Calculated properties

At the DD-r2SCANH level, Ga5AlP2As4 (R3) shows a theoretical lowest direct bandgap of 1.786 eV.

According to r2SCAN+rVV10, hafnium monosilicide (Cmcm, no. 63) has a theoretical band gap of 0.0 eV.

According to r²SCAN, Mg2Pb3S3Se2 (R-3m, no. 166) (-1% biaxial strain in the (10-10) plane) has a theoretical band gap of 0.8 eV.

According to r²SCAN, MnP-type platinum monogermanide (Pnma, no. 62) has an average volume per atom of 16 Å³/atom. In the lab, it shows a volume of 16.08 Å³/atom (diffraction).

According to GGA-PBEsol, LaAgAl6 (P4/mmm) (on the lattice of SrAgAl6) has a D(E) averaged from about 0.2 eV below to about 0.2 eV above EF of 0.352 states/eV per atom.

At the GGA-PBEsol level, MgSe6Zn5 (P3m1, no. 156) shows an average volume per atom of 23 Å³/atom.

According to MACE-MPA-0 (machine-learned potential), N2OScTa (Ima2, no. 46) (remark: doubtful; without LO-TO splitting) has a highest Γ-point phonon frequency of 901 cm^-1.

At the SCAN+rVV10 level, PtRu4Ti (F-43m, no. 216) shows a theoretical band gap of 0.0 eV.

At the GGA-PBEsol level, CaCuLaPd (Amm2, no. 38) shows a D(E) averaged from about 0.2 eV below to about 0.2 eV above EF of 0.700 states/eV per atom, a Fermi-surface average of vF of 3.889 10⁵ m/s, a G_VRH of 20.97 GPa, a Hill-averaged Young's modulus of 55.89 GPa, a Hill-averaged Poisson ratio of 0.332 and a longitudinal acoustic velocity (polycrystalline average) of 3.686 km/s.

At the HSE06 level, Ti3Zn2Ga (P4/mmm) shows a D(E) averaged from about 0.2 eV below to about 0.2 eV above EF of 0.685 states/eV per atom.

At the HSE06 level, B2LuO6Sc (R-3, no. 148) (-1% uniaxial strain along [0001]) (remark: without LO-TO splitting) shows a highest Γ-point phonon frequency of 1266 cm^-1.

At the DD-RSH-CAM level, AgBaLaS3 (Cmcm, no. 63) (+3% uniaxial strain along [001], other dimensions held) shows a theoretical lowest direct bandgap of 3.480 eV.

At the HSE06 level, CuAu-I AlAs2Ga (-2.25% biaxial strain in the (100) plane) shows a theoretical lowest direct bandgap of 1.718 eV.

At the GGA-PBEsol level, Al2CuPdSc2 (C2/m, no. 12) shows a D(E) averaged from about 0.2 eV below to about 0.2 eV above EF of 0.792 states/eV per atom, a G_VRH of 63.46 GPa, a Hill-averaged Young's modulus of 160.9 GPa, a Hill-averaged Poisson ratio of 0.268, a longitudinal acoustic velocity (polycrystalline average) of 6.141 km/s and an aggregate shear-wave velocity VS of 3.457 km/s.

At the r²SCAN level, AgCu3Pt (R3m, no. 160) (on the lattice of NiAgCu3) shows an avg. NN distance rNN of 2.507 Å and a Pt-site bond length averaged over the 12 nearest neighbours of 2.674 Å.

At the HSE06 level, BaPbZnO2Br2 (Cm) shows a theoretical lowest direct bandgap of 3.935 eV.

According to GGA-PBEsol, AlMoTi2 (Fm-3m, no. 225) has an elastic constant C44 of 49.28 GPa, a Hill-averaged Poisson ratio of 0.370, a longitudinal acoustic velocity (polycrystalline average) of 6.152 km/s, an aggregate shear-wave velocity VS of 2.798 km/s and a θD^el of 376.2 K.

At the r²SCAN level, silica (I41/amd, no. 141) shows a bulk elastic modulus of 253 GPa. As measured, SiO2 (amorphous, fused silica) has a bulk modulus of 38 GPa.

According to r²SCAN, HP-clinoenstatite magnesium metasilicate (-2.25% biaxial strain in the (001) plane, other dimensions held) has a total energy per atom referenced to zero strain of 10.10 meV/atom and a mean biaxial stress (tension positive) of -7.589 GPa.

At the MACE-MPA-0 (machine-learned potential) level, zirconium germanate (Cmmm, no. 65) shows an average volume per atom of 12 Å³/atom. Measurements on ZrGeO4 (I41/a) find a volume of 10.41 Å³/atom (diffraction).

At the SG4 level, AsAu2Ca2P (P3m1, no. 156) (+5.4% shear strain between [0001] and [11-20]) shows a total energy per atom referenced to zero strain of 5.788 meV/atom and a shear stress component of 1.643 GPa.

At the GGA-PBEsol level, barium aluminum tantalate (Fm-3m, no. 225) (+1% uniaxial strain along [001]) (remark: without LO-TO splitting) shows a highest Γ-point phonon frequency of 779 cm^-1.

According to r²SCAN, Hg5S2Se2Te (I-4m2) (remark: without LO-TO splitting) has a highest Γ-point phonon frequency of 242 cm^-1.

At the GGA-PBEsol level, CuAu4Sn (C2/m) shows a mass density of 15.64 g/cm3, an avg. NN distance rNN of 2.715 Å, a unit-cell edge length a of 9.493 Å, a b of 3.515 Å, a c-axis length of 6.614 Å and a lattice angle β of the conventional cell of 111.1 deg.